Calculated properties

* AgNbS3 (R3c): PBEsol average volume per atom 20 Å3/atom
* Mo2Ga (P63/mmc): PBE average volume per atom 15 Å3/atom
* Ba2YCu5S6 (C2/m), +0.75% (100) biaxial strain: MACE-MPA-0 (machine-learned potential) average volume per atom 21 Å3/atom
* GeSiO4 (I-4): optB88-vdW average volume per atom 14 Å3/atom
* Pb2NbSnO6 (P4mm): PBEsol average volume per atom 14 Å3/atom
* SnTi2O6 (C222): rigid-ion Morse (force field) average volume per atom 21 Å3/atom
* MgSnSTe (P4/mmm), 4 GPa: PBE average volume per atom 24 Å3/atom
* Zn2Cd3Sn3O8 (P4mm), at 3 GPa: vdW-DF-cx average volume per atom 14 Å3/atom
* Mn5Si3 (P63/mcm), +3% (0001) biaxial strain: PET-OMat-S (machine-learned potential) average volume per atom 13 Å3/atom; vs measured: unstrained Mn5Si3 (P63/mcm): volume 12.38 Å³/atom (diffraction)
* yttrium orthoniobate (YNbO4) (Cmmm): MACE-MPA-0 (machine-learned potential) average volume per atom 14 Å3/atom; vs measured: YNbO4 (C2/c): volume 12.22 Å³/atom (diffraction)
* alpha-PbO2-type tin(IV) oxide: PBEsol average volume per atom 12 Å3/atom; vs measured: SnO2 (P42/mnm): volume 11.91 Å³/atom (diffraction)
* Pb3C2Ge (P3m1), 1 GPa: LDA average volume per atom 20 Å3/atom
* θ-dinickel silicide (P63/mmc): PBEsol average volume per atom 11 Å3/atom; vs measured: volume 10.22 Å³/atom (diffraction)
* tolbachite (copper dichloride) (C2/m): PBE+D3(BJ) average volume per atom 21 Å3/atom; vs measured: volume 21.92 Å³/atom (diffraction)
* TiNb5N6 (Cmmm): PET-OMAD-S (machine-learned potential) average volume per atom 10 Å3/atom
* AgCuO (Cmme), uniaxial strain ∥ [001]: -1%: PBE average volume per atom 16 Å3/atom
* In2GaAl2As5 (R3m), -2% (11-20) biaxial strain: CHGNet 0.3.0 (machine-learned potential) average volume per atom 26 Å3/atom
* Ba2LaNbO6 (Fm-3m): PBEsol average volume per atom 16 Å3/atom; vs measured: Ba2LaNbO6 (C2/m): volume 15.61 Å³/atom (300 K, diffraction)
* CuAuZn2Ge2 (R3m): PET-OMat-S (machine-learned potential) average volume per atom 18 Å3/atom
* CeNiSi2 (Cmcm): MACE-MPA-0 (machine-learned potential) average volume per atom 17 Å3/atom
* InBaF3 (Pm-3m): PBE average volume per atom 22 Å3/atom
* CuCdInO3 (P3m1): PET-MAD-S 1.6 (machine-learned potential) average volume per atom 12 Å3/atom
* Cs3AgO (P63/mmc), -3% biaxial strain in the (10-10) plane: LDA average volume per atom 34 Å3/atom
* Si2N2O (Cmc21), +2.4% biaxial strain in the (001) plane: PBE average volume per atom 13 Å3/atom; vs measured: unstrained Si2N2O (Cmc21): volume 11.81 Å³/atom (diffraction)
* body-centered cubic titanium: GFN1-xTB (tight binding) average volume per atom 18 Å3/atom; vs measured: volume 17.68 Å³/atom (298 K, diffraction)
* α-anhydrous magnesium chloride: PBE+D3(BJ) average volume per atom 22 Å3/atom; vs measured: volume 21.88 Å³/atom (diffraction)
* BaSrZr2O6 (Pmm2), -0.75% (001) biaxial strain: r2SCAN average volume per atom 14 Å3/atom
* beta-trisilicon tetranitride, uniaxial strain ∥ [0001]: +2.25%: PBE average volume per atom 11 Å3/atom; vs measured: unstrained Si3N4 (P63/m): volume 10.40 Å³/atom (295 K, diffraction)
* HfZr3 (P-6m2): RPBE average volume per atom 24 Å3/atom
* HfPtGe2 (Pmn21), +2% (001) biaxial strain: PBE average volume per atom 19 Å3/atom
* Nb3AlC2 (P63/mmc), uniaxial strain ∥ [0001]: -1%: MACE-MPA-0 (machine-learned potential) average volume per atom 14 Å3/atom
* CdZn2S3 (P3m1), uniaxial strain ∥ [11-20]: +1.5%: Stillinger-Weber (force field) average volume per atom 21 Å3/atom